- SnSiS4 [C2]: PBEsol density 2.850 g/cm³, mean distance to the nearest neighbour 2.204 Å, lattice constant a 5.610 Å, lattice constant b 11.09 Å, lattice constant c 10.31 Å, β of the conventional cell 92.84 °
- chalcopyrite InLiTe2 [I-42d]: PBEsol density 4.831 g/cm³, mean distance to the nearest neighbour 2.744 Å, lattice constant a 6.416 Å, lattice constant c 12.59 Å, mean distance from the In site to its 4 nearest neighbours 2.795 Å [measured: density = 4.87 g/cm³ (tetragonal), a = 6.398, c = 12.46 Å]
- VMnLa2O6 [P4/mmm]: PBE density 6.708 g/cm³, mean distance to the nearest neighbour 2.102 Å, lattice constant a 3.880 Å, lattice constant c 7.887 Å, mean distance from the Mn site to its 6 nearest neighbours 1.947 Å
- AsSb3SeTe5 [Cm]: PBE+D3(BJ) density 6.570 g/cm³, mean distance to the nearest neighbour 2.803 Å, lattice constant a 14.95 Å, lattice constant b 4.124 Å, lattice constant c 9.510 Å, β of the conventional cell 93.83 °
- cubic CaKF3: r²SCAN density 2.608 g/cm³, mean distance to the nearest neighbour 2.396 Å, lattice constant a 4.426 Å, mean distance from the K site to its 12 nearest neighbours 3.130 Å [measured: CaKF3 (Pnma): density = 2.67 g/cm³ (single crystal, laser host, lightly Yb-doped)]
- NbLiSe3 [P4mm]: PBEsol density 4.050 g/cm³, mean distance to the nearest neighbour 2.467 Å, lattice constant a 4.877 Å, lattice constant c 5.805 Å, mean distance from the Se site to its first shell of neighbours 2.575 Å
- Ni3PtGe4 [R3]: PBEsol density 10.14 g/cm³, mean distance to the nearest neighbour 2.469 Å, lattice constant a 6.929 Å, mean distance from the Ge site to its 13 nearest neighbours 2.761 Å
- SnAgNiSb [Pmn21]: PBE density 8.453 g/cm³, mean distance to the nearest neighbour 2.675 Å, lattice constant a 3.326 Å, lattice constant b 8.574 Å, lattice constant c 5.607 Å, mean distance from the Ni site to its 10 nearest neighbours 2.867 Å
- InAg7AuSb [Pm]: PBEsol density 10.54 g/cm³, mean distance to the nearest neighbour 2.833 Å, lattice constant a 4.623 Å, lattice constant b 2.978 Å, lattice constant c 13.59 Å, β of the conventional cell 90.82 °
- PbZnNiFe [P4mm]: PBEsol density 10.67 g/cm³, mean distance to the nearest neighbour 2.591 Å, lattice constant a 3.050 Å, lattice constant c 6.474 Å, mean distance from the Zn site to its 8 nearest neighbours 2.522 Å
- Ni3Fe3AsP2 [Pm]: PBE density 7.698 g/cm³, mean distance to the nearest neighbour 2.272 Å, lattice constant a 5.875 Å, lattice constant b 3.400 Å, lattice constant c 5.950 Å, β of the conventional cell 119.3 °
- HfGe3O8 [Amm2]: PBEsol density 7.004 g/cm³, mean distance to the nearest neighbour 1.852 Å, lattice constant a 3.627 Å, lattice constant b 6.134 Å, lattice constant c 11.17 Å, mean distance from the Ge site to its 4 nearest neighbours 1.867 Å
- ZrSiTe [P4/nmm]: PBE density 5.913 g/cm³, mean distance to the nearest neighbour 2.792 Å, lattice constant a 3.685 Å, mean distance from the Si site to its 8 nearest neighbours 2.714 Å [measured: density = 6.309 g/cm³ (tetragonal, X-ray density from lattice parameters), a = 3.7, c = 9.51 Å]
- Fe5Co6Pt2Cu [P4mm]: PBEsol density 11.15 g/cm³, mean distance to the nearest neighbour 2.430 Å, lattice constant a 2.799 Å, mean distance from the Cu site to its 13 nearest neighbours 2.640 Å
- Sb3N5 [Imm2]: r²SCAN density 6.715 g/cm³, mean distance to the nearest neighbour 2.017 Å, lattice constant a 3.161 Å, lattice constant b 13.76 Å, lattice constant c 4.951 Å, mean distance from the Sb site to its first shell of neighbours 2.039 Å
- Sc2CS [R3m]: LDA density 2.967 g/cm³, lattice constant c 19.41 Å